Formula & Symmetry & Case & Functional & Result & experiment \\
\hline
B1 indium(III) nitride & - & uniaxially strained by +3% along [110], zero transverse strain & PBEsol & near-Fermi-level density of states (DOS, window half-width ≈ 0.2 eV) 0.069 states/eV per atom; strain energy per atom 10.82 meV atom⁻¹; uniaxial tensile stress (negative in compression) 8.899 GPa & - \\
CuZnGaSe3 & Cm & - & HISS+SOC & calculated direct band gap 1.601 eV & - \\
PbO2 & Pnnm & at 1.5 GPa & PBEsol & atomic volume 14.0 Å³/atom & PbO2 (P42/mnm) at ambient pressure: volume 13.88 Å³/atom (diffraction) \\
Ta$_{2}$NbAl$_{9}$ & #69 & - & optB88-vdW & atomic volume 16.0 Å³/atom & - \\